HSE06 hybrid DFT gives Fe4InGa [P-3m1] (2 + 2 superlattice) a calculated band gap of 0.0 eV.

Measurements on Nb3Ge (Pm-3n) find a band gap of 0 eV (a metal, no gap). HSE06 hybrid DFT predicts that A15 Nb3Ge has a calculated band gap of 0.0 eV.